Calculated properties

Within DFT (r2SCAN), tetragonal Al2ZnCuLa (I-4m2) is found to have a ρ of 5.473 g/cc, a mean nearest-neighbor separation of 2.682 Å, a lattice parameter along the a axis of 4.350 Å, a c of 10.32 Å and a mean distance between the copper site and the 4 closest atoms of 2.517 Å.

Within DFT (PBEsol), rhombohedral AlDyO3 (R-3c) is found to have a ρ of 7.828 g/cc, a mean nearest-neighbor separation of 1.958 Å, a lattice parameter along the a axis of 5.259 Å and a mean distance between the dysprosium site and the 3 closest atoms of 2.250 Å. As measured, AlDyO3 (perovskite, Pnma) has a density of 7.702 g/cm³ (from unit-cell volume).

Within hybrid DFT (HSE06), monoclinic ZnHgMg4O6 (C2/m) is found to have a ρ of 6.202 g/cc, a mean nearest-neighbor separation of 2.111 Å, a lattice parameter along the a axis of 16.03 Å, a unit cell dimension b of 3.048 Å, a c of 5.324 Å and a conventional unit cell angle β of 109.1 °.

monoclinic CuScSTe (C2/m) was studied in hybrid DFT (HSE06), where its ρ equals 4.998 g/cc, its mean nearest-neighbor separation equals 2.465 Å, its lattice parameter along the a axis equals 14.45 Å, its unit cell dimension b equals 3.874 Å, its c equals 6.879 Å and its conventional unit cell angle β equals 112.3 °.

Within DFT (r2SCAN), BaZnCuSi (R3m) is found to have a ρ of 5.492 g/cc, a mean nearest-neighbor separation of 2.675 Å, a lattice parameter along the a axis of 4.180 Å, a c of 17.64 Å and a mean distance between the zinc site and the 6 closest atoms of 2.571 Å.

Within DFT (r2SCAN), zinc-blende SrO (F-43m) is found to have a ρ of 3.925 g/cc. As measured, SrO (cubic, Fm-3m) has a density of 5.05 g/cm³.

trigonal Cu2Au2YSr (P-3m1) was studied in DFT (r2SCAN), where its ρ equals 8.783 g/cc, its mean nearest-neighbor separation equals 2.784 Å, its lattice parameter along the a axis equals 4.460 Å, its c equals 7.658 Å and its mean distance between the copper site and the 3 closest atoms equals 2.575 Å.

orthorhombic ordered Cd0.4Hg0.4Zn0.2Se (Imm2) was studied in DFT (r2SCAN), where its ρ equals 6.489 g/cc, its mean nearest-neighbor separation equals 2.606 Å, its lattice parameter along the a axis equals 4.267 Å, its unit cell dimension b equals 4.271 Å, its c equals 30.51 Å and its mean distance between the selenium site and the 4 closest atoms equals 2.625 Å.

Within hybrid DFT (HSE06), Cd4BeSe2Te3 (Imm2) is found to have a ρ of 5.540 g/cc, a mean nearest-neighbor separation of 2.650 Å, a lattice parameter along the a axis of 4.355 Å, a unit cell dimension b of 4.356 Å, a c of 31.59 Å and a mean distance between the beryllium site and the 4 closest atoms of 2.525 Å.

Within DFT (r2SCAN), orthorhombic Ag3ZnPt4La2 (C222) is found to have a ρ of 11.74 g/cc, a mean nearest-neighbor separation of 2.759 Å, a lattice parameter along the a axis of 5.654 Å, a unit cell dimension b of 12.84 Å, a c of 5.640 Å and an average nearest-neighbor distance around Zn (CN = 8) of 2.733 Å.

monoclinic GaSeI (C2/m) was studied in HSE06+D3, where its ρ equals 4.537 g/cc, its mean nearest-neighbor separation equals 2.476 Å, its lattice parameter along the a axis equals 15.24 Å, its unit cell dimension b equals 3.920 Å, its c equals 7.205 Å and its conventional unit cell angle β equals 110.4 °. Experiment gives GaSeI (phase not stated) a density of 4.23 g/cm³.

Within DFT (r2SCAN), hexagonal AlZnMo4C2 (P-6m2) is found to have a ρ of 7.865 g/cc, a mean nearest-neighbor separation of 2.272 Å, a lattice parameter along the a axis of 3.021 Å, a c of 13.36 Å and a mean distance between the aluminum site and the 12 closest atoms of 2.895 Å.

Y4Al3N7 (R3m) was studied in DFT (PBEsol), where its ρ equals 5.400 g/cc, its mean nearest-neighbor separation equals 2.248 Å, its lattice parameter along the a axis equals 3.226 Å, its c equals 54.70 Å and its mean distance between the yttrium site and the 6 closest atoms equals 2.354 Å.

Within DFT (r2SCAN), TiSi5Mo2Ru4 (I4/mmm) is found to have a ρ of 8.271 g/cc, a mean nearest-neighbor separation of 2.546 Å, a lattice parameter along the a axis of 4.176 Å, a c of 18.07 Å, an average nearest-neighbor distance around Ti (CN = 8) of 2.588 Å and an average nearest-neighbor distance around Si (CN = 8) of 2.572 Å.

monoclinic La4Ba2S5O3 (Cm) was studied in DFT (r2SCAN), where its ρ equals 4.495 g/cc, its mean nearest-neighbor separation equals 2.598 Å, its lattice parameter along the a axis equals 13.53 Å, its unit cell dimension b equals 7.958 Å, its c equals 8.800 Å and its conventional unit cell angle β equals 125.9 °.

Within hybrid DFT (HSE06), orthorhombic CaHN (Ama2) is found to have a ρ of 2.767 g/cc, a mean nearest-neighbor separation of 1.503 Å and an average nearest-neighbor distance around Ca (CN = 4) of 2.450 Å.

Within DFT (r2SCAN), tetragonal RhW (P4/mmm) is found to have a ρ of 16.20 g/cc, a mean nearest-neighbor separation of 2.741 Å, a lattice parameter along the a axis of 2.741 Å, a c of 3.910 Å and a mean distance between the rhodium site and the 12 closest atoms of 2.749 Å.

hexagonal TiHf2N (P63/mmc) was studied in DFT (r2SCAN), where its ρ equals 10.75 g/cc, its mean nearest-neighbor separation equals 2.448 Å, its lattice parameter along the a axis equals 3.156 Å, its c equals 15.00 Å and its mean distance between the titanium site and the 6 closest atoms equals 3.034 Å.

Within DFT (r2SCAN), cubic RuAg2Br6 (Fm-3m) (remark: not the ground state) is found to have a ρ of 5.418 g/cc, a mean nearest-neighbor separation of 2.689 Å, a lattice parameter along the a axis of 9.920 Å and a mean distance between the silver site and the 12 closest atoms of 3.507 Å.

Within DFT (r2SCAN), BaSr3Ag4P2As2 (Cm) is found to have a ρ of 5.807 g/cc, a mean nearest-neighbor separation of 2.831 Å, a lattice parameter along the a axis of 18.71 Å, a unit cell dimension b of 4.499 Å, a c of 7.796 Å and a conventional unit cell angle β of 114.6 °.

cubic Hf3N4 (+3% uniaxial strain along [110]) was studied in hybrid DFT (HSE06), where its ρ equals 12.90 g/cc, its mean nearest-neighbor separation equals 2.174 Å, its distance from hafnium to the closest atom in its first coordination shell equals 2.167 Å, its longest center-to-vertex distance in the Hf coordination polyhedron equals 2.619 Å and its average lateral strain equals -0.724 %. Measurements on unstrained Hf3N4 (cubic (c-Hf3N4), I-43d) find a density of 13.06 g/cm³.

Within DFT (r2SCAN), orthorhombic Sn2Ni3Cu3 (Fmmm) is found to have a ρ of 9.505 g/cc, a mean nearest-neighbor separation of 2.617 Å, a lattice parameter along the a axis of 7.309 Å, a unit cell dimension b of 7.493 Å, a c of 7.709 Å and an average nearest-neighbor distance around Ni (CN = 12) of 2.653 Å.

Pt2Ni4Al3Ge3 (I4/mmm) was studied in DFT (r2SCAN), where its ρ equals 9.851 g/cc, its mean nearest-neighbor separation equals 2.516 Å, its lattice parameter along the a axis equals 4.053 Å, its c equals 18.96 Å and its mean distance between the platinum site and the 12 closest atoms equals 2.767 Å.

monoclinic Cu3TlS2 (C2/m) was studied in DFT (r2SCAN), where its ρ equals 7.065 g/cc, its mean nearest-neighbor separation equals 2.423 Å, its lattice parameter along the a axis equals 14.43 Å, its unit cell dimension b equals 3.809 Å, its c equals 8.418 Å and its conventional unit cell angle β equals 111.0 °. In experiments on it, a = 14.63, b = 3.863, c = 8.298 Å (experimental cell quoted from ICSD 23290, on the paper's own axes).

tetragonal Hg2SrSi2 (I4/mmm) was studied in DFT (r2SCAN), where its ρ equals 7.772 g/cc, its mean nearest-neighbor separation equals 2.849 Å, its lattice parameter along the a axis equals 4.541 Å, its c equals 11.29 Å and its mean distance between the silicon site and the 8 closest atoms equals 2.949 Å.

Within DFT (r2SCAN), monoclinic ordered MgGeP0.5Sb1.5 (C2) is found to have a ρ of 4.262 g/cc, a mean nearest-neighbor separation of 2.515 Å, a lattice parameter along the a axis of 13.14 Å, a unit cell dimension b of 6.320 Å, a c of 6.200 Å and a conventional unit cell angle β of 116.7 °.

Within DFT (r2SCAN), MgBePb2As4 (I-4) is found to have a ρ of 5.937 g/cc, a mean nearest-neighbor separation of 2.432 Å, a lattice parameter along the a axis of 5.885 Å, a c of 12.07 Å and a mean distance between the lead site and the 4 closest atoms of 2.728 Å.

monoclinic Rh3NiMg8 (C2/m) was studied in DFT (r2SCAN), where its ρ equals 4.612 g/cc, its mean nearest-neighbor separation equals 2.652 Å, its lattice parameter along the a axis equals 8.869 Å, its unit cell dimension b equals 8.865 Å, its c equals 5.599 Å and its conventional unit cell angle β equals 113.2 °.

tetragonal ordered Sn0.5Si0.5S2 (I-4) was studied in DFT (r2SCAN), where its ρ equals 2.985 g/cc, its mean nearest-neighbor separation equals 2.178 Å, its lattice parameter along the a axis equals 5.760 Å, its c equals 9.224 Å and its mean distance between the tin site and the 4 closest atoms equals 2.423 Å.

Within hybrid DFT (HSE06), tetragonal CsIF (I4/mmm) is found to have a ρ of 4.390 g/cc, a mean nearest-neighbor separation of 2.718 Å, a lattice parameter along the a axis of 4.449 Å, a c of 21.32 Å and a mean distance between the iodine site and the 2 closest atoms of 2.668 Å.

Se (Cmcm) was studied in HSE06+D3, where its ρ equals 4.218 g/cc, its mean nearest-neighbor separation equals 2.147 Å, its lattice parameter along the a axis equals 10.21 Å, its unit cell dimension b equals 5.828 Å, its c equals 4.178 Å and its average first-shell bond length around the Se site equals 2.147 Å. Experimentally, Se (α, blue, hexagonal, P3121) has a density of 4.79 g/cm³ (293 K).

orthorhombic NiHfZrSi3 (Amm2) was studied in DFT (r2SCAN), where its ρ equals 7.035 g/cc, its mean nearest-neighbor separation equals 2.543 Å, its lattice parameter along the a axis equals 3.651 Å, its unit cell dimension b equals 3.746 Å, its c equals 14.24 Å and its mean distance between the hafnium site and the 10 closest atoms equals 2.738 Å.